rock-salt RbI (space group Fm-3m, cubic)
functional: HSE
calculated minimum direct band gap: 4.79 eV
lab value: optical gap = 5.7 eV (lowest absorption peak)

mohite (Cu2SnS3)
functional: GGA-PBEsol
unit-cell parameter a: 6.595 Å
b lattice parameter: 11.418 Å
lattice parameter c: 6.618 Å
lattice angle β: 109.66 °
lab value: a = 6.653, b = 11.537, c = 6.665 Å (single crystal, single-crystal X-ray diffraction, on the paper's own axes)